DFT results

Task: estimate the PBEsol result for Sc4In2GaAlN8 [Cm] (+3% uniaxial strain parallel to [010]).
Answer: unit cell dimension a 20.30 Å, lattice constant b 3.248 Å, unit-cell edge length c 5.433 Å, density ρ 5.746 g/cm3, mean nearest-neighbour distance 2.147 Å and shortest N–neighbor distance in the first coordination shell 2.060 Å

Task: estimate the LDA result for molybdenum monocarbide [P3m1].
Answer: unit cell dimension a 3.505 Å, unit-cell edge length c 21.51 Å, density ρ 7.832 g/cm3, mean nearest-neighbour distance 2.027 Å and shortest Mo nearest-neighbor distance 2.024 Å
Measurements on MoC (hexagonal close-packed) find a density of 8.88 g/cm³ (theoretical density).

Q: What does rev-vdW-DF2 give for PtPdSe2S2 [P-1]?
A: The unit cell dimension a is 5.596 Å, the lattice constant b is 5.712 Å, the unit-cell edge length c is 7.928 Å, the density ρ is 6.873 g/cm3, the mean nearest-neighbour distance is 2.309 Å and the shortest S–neighbor distance in the first coordination shell is 2.131 Å.

Task: estimate the PBEsol result for SrMn2As2 [P-3m1] (remark: not the ground state).
Answer: unit cell dimension a 3.962 Å, unit-cell edge length c 7.249 Å, density ρ 5.854 g/cm3, mean nearest-neighbour distance 2.511 Å, shortest Mn–neighbor distance in the first coordination shell 2.371 Å and longest Mn bond length in the first coordination shell 2.413 Å
Experimentally, SrMn2As2 (P-3m1) has a = 4.29, c = 7.24 Å (trigonal, corrugated honeycomb Mn layers, single crystal, 5 K, single-crystal neutron diffraction).

Task: estimate the PBEsol result for SrCaRu2O6 [P4/mmm] (pressurized to 4 GPa).
Answer: unit cell dimension a 3.864 Å, unit-cell edge length c 7.724 Å, density ρ 6.132 g/cm3, mean nearest-neighbour distance 2.085 Å, shortest O–neighbor distance in the first coordination shell 1.917 Å and longest O bond length in the first coordination shell 1.945 Å

Task: estimate the PBEsol result for SrCaTiMnO6 [Pmmm].
Answer: unit cell dimension a 3.828 Å, lattice constant b 5.364 Å, unit-cell edge length c 5.376 Å, density ρ 4.912 g/cm3 and mean nearest-neighbour distance 2.043 Å

Q: What does PBEsol give for WTiSi2 [Imm2] (+0.5% uniaxial strain parallel to [001])?
A: The unit cell dimension a is 3.083 Å, the lattice constant b is 7.829 Å, the unit-cell edge length c is 4.793 Å, the density ρ is 8.265 g/cm3, the mean nearest-neighbour distance is 2.563 Å and the shortest W–neighbor distance in the first coordination shell is 2.560 Å.

Q: What does PBE give for HfNbTi2Si4 [Pmm2] (pressurized to 6 GPa)?
A: The unit cell dimension a is 3.624 Å, the lattice constant b is 7.549 Å, the unit-cell edge length c is 4.408 Å, the density ρ is 6.601 g/cm3, the mean nearest-neighbour distance is 2.605 Å and the shortest Ti–neighbor distance in the first coordination shell is 2.595 Å.

Task: estimate the r2SCAN result for ordered Si0.5Ge2.5N4 [Pm] ((001) biaxial strain, ε = +0.8%).
Answer: unit cell dimension a 8.033 Å, lattice constant b 3.076 Å, unit-cell edge length c 7.958 Å, density ρ 4.920 g/cm3, mean nearest-neighbour distance 1.810 Å and shortest Si–neighbor distance in the first coordination shell 1.735 Å

Q: What does rev-vdW-DF2 give for WTaSTe3 [P3m1] (at 2 GPa)?
A: The unit cell dimension a is 3.451 Å, the unit-cell edge length c is 13.37 Å, the density ρ is 9.389 g/cm3, the mean nearest-neighbour distance is 2.663 Å, the shortest S–neighbor distance in the first coordination shell is 2.456 Å and the longest S bond length in the first coordination shell is 2.456 Å.

Q: What does PBEsol give for ordered Cd0.75Hg0.25Te [P-43m] (pressurized to 4 GPa)?
A: The unit cell dimension a is 6.334 Å, the density ρ is 6.851 g/cm3, the mean nearest-neighbour distance is 2.741 Å, the shortest Hg–neighbor distance in the first coordination shell is 2.754 Å, the longest Hg bond length in the first coordination shell is 2.754 Å and the volume strain εV is -7.540 %.

Q: What does PBE+D3(BJ) give for ordered SnS1.5Se0.5 [P21/m] ((001) biaxial strain, ε = -1.5%)?
A: The unit cell dimension a is 6.325 Å, the lattice constant b is 3.657 Å, the unit-cell edge length c is 11.89 Å, the density ρ is 4.984 g/cm3, the mean nearest-neighbour distance is 2.592 Å and the shortest Se–neighbor distance in the first coordination shell is 2.685 Å.

Task: estimate the PBEsol result for a two-dimensional (2D) nanosheet of ordered W0.5Mo0.5S2 (+1% uniaxial strain along the shortest lattice vector).
Answer: unit cell dimension a 3.175 Å, lattice constant b 5.434 Å, mean nearest-neighbour distance 2.392 Å, distance between the outermost atomic planes 3.117 Å, shortest Mo–neighbor distance in the first coordination shell 2.395 Å and longest Mo bond length in the first coordination shell 2.399 Å

Task: estimate the PBEsol result for caesium silver bismuth bromide [Fm-3m] (-2.25% uniaxial strain parallel to [111]).
Answer: unit cell dimension a 11.17 Å, density ρ 5.065 g/cm3, mean nearest-neighbour distance 2.987 Å, shortest Bi–neighbor distance in the first coordination shell 2.838 Å, longest Bi bond length in the first coordination shell 2.838 Å and ⟨ε⊥⟩ 0.864 %
As measured, unstrained Cs2AgBiBr6 (cubic double perovskite, Fm-3m) has a = 11.25 Å (single crystal, 298 K).

Q: What does PBEsol give for PdNiGeSi [Pmn21] ((001) biaxial strain, ε = +1.6%)?
A: The unit cell dimension a is 3.501 Å, the lattice constant b is 5.544 Å, the unit-cell edge length c is 5.817 Å, the density ρ is 7.820 g/cm3, the mean nearest-neighbour distance is 2.371 Å and the shortest Ge–neighbor distance in the first coordination shell is 2.408 Å.

Q: What does PBEsol give for AgMg2OH3 [P4/mmm]?
A: The unit cell dimension a is 4.025 Å, the unit-cell edge length c is 4.844 Å, the density ρ is 3.714 g/cm3 and the mean nearest-neighbour distance is 2.012 Å.

Q: What does PBE give for Li2AgAuPd2O4 [Pmm2]?
A: The unit cell dimension a is 3.006 Å, the lattice constant b is 4.442 Å, the unit-cell edge length c is 19.25 Å, the density ρ is 7.695 g/cm3, the mean nearest-neighbour distance is 2.072 Å and the shortest Ag–neighbor distance in the first coordination shell is 2.243 Å.

Task: estimate the PBE result for W2Ni3B5 [Imm2].
Answer: unit cell dimension a 2.889 Å, lattice constant b 14.85 Å and unit-cell edge length c 4.571 Å

Task: estimate the PBE result for α-disodium disulfide [P-62m] (-2% uniaxial strain parallel to [1-100]).
Answer: unit cell dimension a 7.571 Å, unit-cell edge length c 5.396 Å, density ρ 2.020 g/cm3, mean nearest-neighbour distance 2.518 Å, shortest Na–neighbor distance in the first coordination shell 2.838 Å and longest Na bond length in the first coordination shell 2.962 Å
When unstrained NaS (α, Na2O2 type, P-62m) is measured, a = 7.629, c = 5.394 Å (X-ray diffraction) and the density is 2.01 g/cm³.

Task: estimate the r2SCAN result for InAg3O2 [Cmme] (pressurized to 6 GPa).
Answer: unit cell dimension a 6.168 Å, lattice constant b 8.372 Å, unit-cell edge length c 7.475 Å, density ρ 8.095 g/cm3, mean nearest-neighbour distance 2.118 Å and shortest Ag–neighbor distance in the first coordination shell 2.101 Å

Q: What does PBE give for NaCl-type sodium hydride?
A: The unit cell dimension a is 4.838 Å, the density ρ is 1.408 g/cm3, the mean nearest-neighbour distance is 2.419 Å, the shortest Na–neighbor distance in the first coordination shell is 2.419 Å and the longest Na bond length in the first coordination shell is 2.419 Å.
Experimentally, it has a = 4.883 Å (cubic rock salt, 300 K, synchrotron powder X-ray diffraction) and a density of 1.36 g/cm³ (298 K).

Task: estimate the r2SCAN+D3(BJ) result for Hg2TeO3 [Pma2] (at 1 GPa).
Answer: unit cell dimension a 11.19 Å, lattice constant b 5.811 Å, unit-cell edge length c 3.454 Å, density ρ 8.529 g/cm3, mean nearest-neighbour distance 1.999 Å and shortest O–neighbor distance in the first coordination shell 1.870 Å
When Hg2TeO3 (Pma2) is measured, a = 10.576, b = 5.958, c = 3.749 Å (diffraction, on the paper's own axes). When Hg2TeO3 (magnolite, Pma2) at ambient pressure is measured, the density is 8.12 g/cm³ (X-ray).

Q: What does PBE give for chalcopyrite CGSe ((001) biaxial strain, ε = +1%)?
A: The unit cell dimension a is 5.729 Å, the unit-cell edge length c is 11.13 Å, the density ρ is 5.293 g/cm3, the mean nearest-neighbour distance is 2.448 Å, the shortest Se–neighbor distance in the first coordination shell is 2.439 Å and the longest Se bond length in the first coordination shell is 2.476 Å.
As measured, unstrained CuGaSe2 (chalcopyrite, I-42d) has a density of 5.56 g/cm³. As measured, unstrained CuGaSe2 (I-42d) has a = 5.619, c = 11.026 Å (293 K, diffraction).

Task: estimate the PBE result for La2Lu2Ge3 [P-6m2] (pressurized to 1.5 GPa).
Answer: unit cell dimension a 4.621 Å, unit-cell edge length c 11.68 Å, density ρ 6.503 g/cm3, mean nearest-neighbour distance 2.847 Å and average distance from the Ge site to the atoms in its nearest-neighbour shell 2.798 Å

Q: What does PBE give for wurtzite InP [P63mc]?
A: The unit cell dimension a is 4.206 Å, the unit-cell edge length c is 6.901 Å, the density ρ is 4.581 g/cm3 and the mean nearest-neighbour distance is 2.577 Å.
In experiments on InP (P63mc), a = 4.142, c = 6.801 Å (nanostructure, X-ray diffraction). In experiments on InP (cubic, F-43m), the density is 4.81 g/cm³ (300 K).

Q: What does PBEsol give for NbMoN2 [P-6m2]?
A: The unit cell dimension a is 2.895 Å, the unit-cell edge length c is 11.22 Å, the density ρ is 8.842 g/cm3, the mean nearest-neighbour distance is 2.175 Å, the shortest N–neighbor distance in the first coordination shell is 2.158 Å and the longest N bond length in the first coordination shell is 2.208 Å.

Q: What does PBE give for PdNi3Ag2Sn2 [Pm] ((010) biaxial strain, ε = +1.5%)?
A: The unit cell dimension a is 4.756 Å, the lattice constant b is 4.409 Å, the unit-cell edge length c is 6.036 Å, the density ρ is 9.651 g/cm3, the mean nearest-neighbour distance is 2.696 Å and the shortest Pd–neighbor distance in the first coordination shell is 2.715 Å.

Task: estimate the PBE result for GeScSbTe4 [I-4m2] (-0.75% uniaxial strain along [001]).
Answer: unit cell dimension a 6.029 Å, unit-cell edge length c 11.93 Å, density ρ 5.740 g/cm3, mean nearest-neighbour distance 2.947 Å, shortest Te–neighbor distance in the first coordination shell 2.935 Å and longest Te bond length in the first coordination shell 3.031 Å

Q: What does PBE+U give for Na4Eu2SnAs4 [Cc]?
A: The unit cell dimension a is 9.834 Å, the lattice constant b is 17.02 Å, the unit-cell edge length c is 7.511 Å and the conventional unit-cell parameter β is 91.80 deg.

Task: estimate the PBE result for yttrium orthochromite [R-3c] ((0001) biaxial strain, ε = -1%).
Answer: unit cell dimension a 5.416 Å, unit-cell edge length c 12.95 Å, density ρ 5.723 g/cm3, mean nearest-neighbour distance 2.013 Å, shortest Y–neighbor distance in the first coordination shell 2.209 Å and longest Y bond length in the first coordination shell 2.209 Å
In experiments on unstrained YCrO3 (perovskite, Pnma), the density is 5.746 g/cm³ (from unit-cell volume).

Q: What does PBE give for zirconium(IV) oxide [P42/nmc]?
A: The unit cell dimension a is 3.611 Å, the unit-cell edge length c is 5.266 Å, the density ρ is 5.960 g/cm3, the mean nearest-neighbour distance is 2.072 Å, the shortest Zr–neighbor distance in the first coordination shell is 2.072 Å and the longest Zr bond length in the first coordination shell is 2.072 Å.
In experiments on it, a = 3.599, c = 5.159 Å (powder X-ray diffraction) and the density is 6.09 g/cm³ (tetragonal, ceramic, Y2O3-stabilised).

Q: What does PBE give for ordered Ga0.5Al0.5N [P3m1]?
A: The unit cell dimension a is 3.173 Å, the unit-cell edge length c is 10.28 Å, the density ρ is 4.624 g/cm3, the mean nearest-neighbour distance is 1.925 Å, the shortest Al–neighbor distance in the first coordination shell is 1.908 Å and the longest Al bond length in the first coordination shell is 1.923 Å.